Benchmark for MgCl2·H2O (Pnma)

Formation energy. Calculations give -1.576 eV/atom with HSE, -1.7 eV/atom with MACE-MPA-0+D3(BJ) (machine-learned potential), -1.559 eV/atom with GGA-PBEsol, -1.652 eV/atom with r²SCAN and -1.698 eV/atom with r²SCAN+rVV10. In the lab it is -967.4 kJ/mol for MgH2Cl2O, or -1.671 eV/atom (formation enthalpy, 298.15 K, solution calorimetry).